Simulation summary

Q: What does DFT (r2SCAN) give for the (211) surface of Zr3Zn2O (space group P4132)?
A: The E_surf is 1.75 J m-2.

Task: estimate the r2SCAN+rVV10 result for beta-Ta2N.
Answer: ρ 15.77 g/cm3, decomposition energy ΔE_d (compound minus competing phases) -115 meV atom⁻¹, cohesive energy per atom 8.25 eV atom⁻¹ and total density of states (TDOS) at E_F 0.29 per eV per atom
Experimentally, Ta2N (P63/mmc) has a cohesive energy of 7.98 eV per atom (atomization enthalpy at 298 K, thermochemical cycle). Experimentally, Ta2N (phase not stated) has a density of 15.46 g/cm³ (300 K).

Task: estimate the DFT (r2SCAN) result for Sr10Fe10O29 (space group Pmmm).
Answer: bulk elastic modulus 155 GPa

Task: estimate the r2SCAN+rVV10 result for CsSc2Br6 (space group C2/m, no. 12).
Answer: net spin moment 0.00 μ_B/atom

Task: estimate the the study of adsorption in HSE06+D4 (starting from r2SCAN's structures) result for the (100) surface of MgZn2S3 (space group Cmc21).
Answer: adsorption energy of hydrogen from HSE06 with the D4 dispersion correction 1.92 eV

Q: What does r2SCAN+rVV10 give for AgCdInS3 (space group Cc, no. 9)?
A: The ΔE_f is -0.62 eV atom⁻¹.

Q: What does r2SCAN+rVV10 give for Bi2Se (0001) (space group P-3m1, no. 164)?
A: The E_surf is 0.23 J m-2.

Task: estimate the G₀W₀@r2SCAN result for Ge2SiSe6 (space group C2/c) (start: r²SCAN).
Answer: minimum direct gap from r²SCAN-based G₀W₀ 2.36 eV and E_g,dir − E_g (G0W0 on r2SCAN) 0.00 eV

Q: What does r2SCAN+rVV10 give for Mg2Cd2Te3Se (space group P-4m2, no. 115)?
A: The V/N is 32.0 Å^3/atom.

Task: estimate the DD-RSH-CAM with spin-orbit coupling result for ZrSe3 (space group P21/m, no. 11).
Answer: calculated bandgap difference (lowest direct − fundamental, DD-RSH-CAM) 0.36 eV

Q: What does DFT (r2SCAN) give for Mn4Al3B2 (space group Cmmm, no. 65)?
A: The ρ is 5.12 g/cm3, the decomposition energy ΔE_d (compound minus competing phases) is 40 meV atom⁻¹, the cohesive energy per atom is 4.34 eV atom⁻¹ and the total density of states (TDOS) at E_F is 0.35 per eV per atom.

Q: What does DFT (r2SCAN) give for MgZn2-type BaMg2?
A: The ρ is 3.04 g/cm3, the decomposition energy ΔE_d (compound minus competing phases) is -25 meV atom⁻¹, the cohesive energy per atom is 1.91 eV atom⁻¹ and the total density of states (TDOS) at E_F is 0.82 per eV per atom.

Q: What does r2SCAN+rVV10, averaged at 300 K give for NaScSnO4 (space group Pmc21, no. 26)?
A: The average hole effective mass is 6.24 m_0.

Q: What does DFT (r2SCAN) give for CdGaPS (01-18) (space group R3m, no. 160)?
A: The E_surf is 0.64 J m-2.

Q: What does DFT (r2SCAN) give for scheelite-type SrMoO4 (112) (space group I41/a, no. 88)?
A: The E_surf is 0.60 J m-2.

Q: What does DFT (r2SCAN) give for the (120) surface of MoRu3P2 (space group Pmn21)?
A: The work function is 4.63 eV.

Q: What does r2SCAN+rVV10 give for Ga2BiTe (space group I41/amd, no. 141)?
A: The shear modulus is 26 GPa and the elastic modulus (E) is 67 GPa.

Q: What does DFT (r2SCAN) give for a dilute La impurity in ZrTiN2 (space group R-3m, no. 166)?
A: The heat of solution of lanthanum on the zirconium sublattice is -0.24 eV, the ΔH_sol(La on Zr site) at saturation is 1.86 eV and the relaxation volume of La on the Zr site is 9.7 Å3.

Task: estimate the r2SCAN+rVV10 result for ScZr2In (space group I4/mmm, no. 139).
Answer: shear modulus 47 GPa and elastic modulus (E) 120 GPa

Q: What does hybrid DFT (HSE06) give for LaGdO2 (space group R-3m, no. 166) (remark: the magnetic order is undecided)?
A: The maximum atomic magnetic moment μ_max is 6.90 μ_B, the saturation magnetic polarisation J_s is 0.00 T and the energy of the lowest non-ferromagnetic order relative to the ferromagnetic state is -6 meV per magnetic atom.

Task: estimate the DFT (r2SCAN) result for β-Sr2GeN2.
Answer: ΔE_f -0.81 eV atom⁻¹

Q: What does a Pourbaix diagram (r2SCAN, with tabulated energies of ions and oxides) give for Nb3B4 (space group Immm, no. 71) (pH: 0)?
A: The Pourbaix decomposition energy at pH 0 and 0.3 V is 3.33 eV atom⁻¹, the dissolved plus gaseous atom fraction on an O- and H-free basis (pH = 0, E = 0.3 V) is 57 % and the volume ratio of oxygen-containing solid products to the parent phase at pH 0 and 0.3 V is 1.7.

Q: What does hybrid DFT (HSE06) give for AgCuCdSiS4 (space group I-4)?
A: The V/N is 20.9 Å^3/atom.

Q: What does DFT (r2SCAN) give for Ti4NiAl11 (112) (space group P4mm, no. 99)?
A: The E_surf is 1.71 J m-2.

Task: estimate the DFT (r2SCAN) result for Sr2GdRuO6 (space group P21/c).
Answer: bulk elastic modulus 146 GPa

Q: What does DFT (r2SCAN) give for Ta3Be2 (space group P4/mbm, no. 127)?
A: The ρ is 13.24 g/cm3, the decomposition energy ΔE_d (compound minus competing phases) is -4 meV atom⁻¹, the cohesive energy per atom is 6.50 eV atom⁻¹ and the total density of states (TDOS) at E_F is 0.69 per eV per atom.
In experiments on it, the density is 13.27 g/cm³ (X-ray density).

Task: estimate the r2SCAN+rVV10 result for the (010) surface of La2Te5 (space group Cmcm).
Answer: E_surf 0.18 J m-2

Q: What does DFT (r2SCAN) give for Sc3Os2Tl (space group P-3m1)?
A: The shear modulus is 50 GPa and the elastic modulus (E) is 134 GPa.

Task: estimate the r2SCAN+rVV10 result for Sc3GeS2 (space group Immm, no. 71).
Answer: ρ 4.03 g/cm3, decomposition energy ΔE_d (compound minus competing phases) -9 meV atom⁻¹, cohesive energy per atom 5.60 eV atom⁻¹ and total density of states (TDOS) at E_F 0.29 per eV per atom

Task: estimate the r2SCAN+rVV10 result for Ag2ZnSiTeS3 (space group P1).
Answer: V/N 22.3 Å^3/atom

Q: What does DFT (r2SCAN) give for PrMg6Si2 (112) (space group P4/mmm, no. 123) (remark: on (112), N next to Mg and Pr, H to Pr and Si)?
A: The r2SCAN E_act for NH3_ads dissociation is 1.12 eV, the E_a(NH3(g) dissociative adsorption, r2SCAN) is 0.21 eV and the DFT-r2SCAN transition-state energy for bond cleavage in NH3 is 0.206 eV.

Q: What does r2SCAN+rVV10 give for orthorhombic SrZrO3 (space group Pnma, no. 62) (ISPIN = 1)?
A: The ΔE_f is -3.65 eV atom⁻¹.
Experiment gives SrZrO3 (Pnma) a formation enthalpy of -1767.3 kJ/mol (298 K).